First-principles data

alpha-lithium oxide, geometry: r2SCAN; RPA; formation energy per atom: -2.05 eV atom⁻¹ [experiment: formation enthalpy = -596.9 kJ/mol (298 K)]
GdRu2 (P63/mmc); r2SCAN; net spin moment: 2.08 μB/atom [experiment: saturation moment per atom = 2.1 μB (MgZn2 type, 0 K)]
ferroelectric sodium nitrite; r2SCAN; unit-cell edge length a: 3.488 Å; lattice constant b: 5.389 Å; cell parameter along the c axis: 5.514 Å [experiment: a = 3.502, b = 5.379, c = 5.521 Å (30 K, diffraction, on the paper's own axes)]
D03 Fe3Ga; LDA; net spin moment: 1.39 μB/atom